First-principles data

Crystal & Space group & System & observed & Functional & Remark & Result \\
\hline
β-Si3N4 & - & +1.5% strain applied along the [0001] axis & unstrained Si3N4 (Fd-3m): band gap 4.85 eV (powder, soft X-ray emission and absorption) & HSE06@PBE & - & computed smallest direct gap 5.806 eV \\
HfNi2Si2 & I4/mmm & +2.4% biaxial strain in the (001) plane, other dimensions held & - & DFT-PBE & - & computed band gap 0.0 eV \\
PtPdSe3S & P21, no. 4 & -3% strain applied along the [010] axis & - & r2SCAN+rVV10 & - & computed smallest direct gap 1.035 eV \\
Sr2Nb2O7 & Cmc21 & -1.5% biaxial strain in the (100) plane & - & DFT-r2SCAN & - & longest distance from Nb to its first shell of neighbours 2.284 Å; strain normal to the (100) plane 0.878 % \\
AlCoP2S6 & - & isolated sheet & - & DFT (LDA) & - & computed band gap 0.8 eV \\
Pb6S3Se2Te & P4/mmm, no. 123 & - & - & PET-MAD-S 1.6 (machine-learned potential) & - & formation energy -0.6 eV per atom \\
Ta2S5 & C2/m, no. 12 & - & - & DFT-PBE & without LO-TO splitting & highest zone-center phonon 490 cm⁻¹ \\
CuIn5S4Se4 & Cmm2, no. 35 & -1.5% strain applied along the [010] axis & - & DFT-r2SCAN & - & volume 26 Å³ per atom \\
Al3PAsSb & Cm, no. 8 & - & - & DFT-PBE & - & mean distance from the Al site to its 4 nearest neighbours 2.525 Å \\
hexagonal WC & - & +2.4% shear deformation between [1-100] and [11-20] & - & rev-vdW-DF2 & - & density of states within about 0.2 eV of the Fermi level 0.139 states/eV per atom; energy relative to the unstrained cell 4.411 meV/atom; shear stress 5.770 GPa \\
face-centered cubic Ag & - & - & volume 17.06 Å³/atom (diffraction) & optB88-vdW & - & volume 18 Å³ per atom \\
YScO3 & P3m1, no. 156 & at p = 4.5 GPa & YScO3 (phase not stated): band gap 5.8 eV (film, co-sputtered on Ge) & DFT-r2SCAN & - & computed band gap 4.2 eV \\
PtCuAl2 & P-3m1 & - & - & EAM (force field) & - & elastic constant C11 53.96 GPa; elastic constant C12 89.04 GPa; elastic constant C13 62.61 GPa; elastic constant C33 81.33 GPa; elastic constant C44 39.74 GPa \\
SbVBi2I2 & P-6m2 & - & - & DFT-PBE & - & computed band gap 0.0 eV \\
SnZnO2 & R3m, no. 160 & - & - & DFT-PBEsol & without LO-TO splitting & highest zone-center phonon 484 cm⁻¹ \\
LaBiAl2O6 & I-42m, no. 121 & - & - & DFT-r2SCAN & - & lattice constant a 5.325 Å; lattice constant c 7.617 Å; density 7.656 g/cm³; mean distance to the nearest neighbour 2.021 Å; shortest distance from La to its first shell of neighbours 2.513 Å; longest distance from La to its first shell of neighbours 2.861 Å \\
ZrTiPd2Sn2 & P-4m2, no. 115 & at p = 6 GPa & - & DFT-PBEsol & - & volume 19 Å³ per atom \\
KCrO2 & C2/m & -1% biaxial strain in the (100) plane & - & DFT-PBEsol & - & largest spin moment on one atom 2.593 μB; energy relative to the unstrained cell 1.896 meV/atom; mean in-plane stress, positive in tension -2.429 GPa \\
La3Ti2N3O4 & I-4m2, no. 119 & - & - & DFT-PBEsol & - & volume 13 Å³ per atom \\
Ni3Ag3Sn2 & Pm & - & - & PET-OMat-S (machine-learned potential) & - & shear modulus (Hill average) 27.91 GPa; Young's modulus (Hill average) 77.12 GPa; Poisson's ratio (Hill average) 0.382; longitudinal speed of sound in a polycrystal 3.910 km/s; transverse speed of sound in a polycrystal 1.710 km/s; elastic Debye temperature 228.0 K \\
Pt10In2CTe & Pmmm, no. 47 & - & - & optB88-vdW & doubtful: it includes the strain energy of another functional's geometry & formation energy 0.1 eV per atom \\
GeSi2O6 & C222, no. 21 & -1.5% strain applied along the [001] axis & - & HSE06@PBE & - & computed band gap 6.7 eV \\
α-cristobalite SiO2 & P41212 & +2.4% biaxial strain in the (001) plane & unstrained SiO2 (cristobalite, P41212): static permittivity 3.81 (ceramic, microwave frequency) & DFT-PBEsol & - & static dielectric constant 4 \\
MoVSn2Se8 & P2/m, no. 10 & at p = 4 GPa & - & rev-vdW-DF2 & - & density of states within about 0.4 eV of the Fermi level 0.554 states/eV per atom \\